Simulation summary

Pb6CdSnSe8 (P2/m), -0.5% uniaxial strain along [100] by PET-OMAD-S (machine-learned potential) → atomic volume 27.3 A^3/atom
AgInSTe (R3m) by DFT-r2SCAN → atomic volume 29.5 A^3/atom
SnBe3S3Se (Pmm2) by mBEEF → atomic volume 18.5 A^3/atom
Cu6GeO8 (Fm-3m), at 6 GPa by DFT-r2SCAN → atomic volume 11.8 A^3/atom
RhAgIr6 (P4/mmm) by DFT-PBEsol → atomic volume 14.2 A^3/atom
Mg4MnSe4Te (I-4) by PET-OMat-S (machine-learned potential) → atomic volume 28.0 A^3/atom
Gd2Ni8SiGe (Immm) by DFT-PBEsol → atomic volume 13.4 A^3/atom
Ba2Au2Te2Se (C2/m) by DFT-HSE06 → atomic volume 35.6 A^3/atom
Sr2SnO4 (Fddd) by DFT-PBEsol → atomic volume 17.3 A^3/atom
Ni4B3 (Pnma) by PET-OMAD-S (machine-learned potential) → atomic volume 8.2 A^3/atom; vs lab value: volume = 8.36 Å³/atom (diffraction)
CuCAsS (R3m) by PET-OMat-S (machine-learned potential) → atomic volume 20.8 A^3/atom
H4MnAs3NS6 (R3), biaxial ε∥ = +0.75%, (0001) plane by DFT-HSE06 → atomic volume 19.0 A^3/atom; vs lab value: unstrained H4MnAs3NS6 (R3): volume = 17.63 Å³/atom (93 K, diffraction)
MgLa3S (Pmmm) by optB86b-vdW → atomic volume 32.1 A^3/atom
hexagonal LiO, relaxed from P63/mmc by DFT-PBEsol → atomic volume 8.0 A^3/atom; vs lab value: volume = 8.47 Å³/atom (diffraction)
B2AsSb (Aem2) by MACE-MPA-0 (machine-learned potential) → atomic volume 16.0 A^3/atom
ordered Cd0.8Zn0.2Se (R-3m) by DFT-PBEsol → atomic volume 21.6 A^3/atom